DFT results

rhombohedral BaSnTe2 (space group R-3m) by PBEsol -> softest optical mode frequency at q = 0 (negative if unstable) 55.03 cm-1
B2 PdAl (space group Pm-3m), +1.12% shear, axes [110] and [001] by PBEsol (remark: without LO-TO splitting) -> maximum zone-center phonon frequency (no LO-TO splitting) 245 cm-1
rhombohedral CdCN2 (cadmium carbodiimide) (space group R-3m), (0001) biaxial strain, ε = -0.5% by PBEsol -> atomic volume 12.9 Å3/atom [lab value: unstrained CdCN2 (R-3m): volume 13.10 Å³/atom (diffraction)]
cubic ErAuCu4 (space group F-43m), (001) biaxial strain, ε = -2.4% by CHGNet 0.3.0 (machine-learned potential) -> atomic volume 14.7 Å3/atom
tetragonal Ca2Ag2SeTeF2 (space group P4mm), in the Sr2Ag2SeTeF2 lattice by r²SCAN -> calculated electronic band gap 1.13 eV
cubic SrSnF6 (space group Fm-3m) by PET-MAD-S 1.6 (machine-learned potential) (remark: without LO-TO splitting) -> maximum zone-center phonon frequency (no LO-TO splitting) 621 cm-1
Ta2PtPd (space group Cmmm), +1.5% biaxial strain in the (001) plane by BLYP (remark: without LO-TO splitting) -> maximum zone-center phonon frequency (no LO-TO splitting) 164 cm-1
rhombohedral Au2GaSb (space group R-3m) by r²SCAN -> formation energy per atom -0.05 eV/atom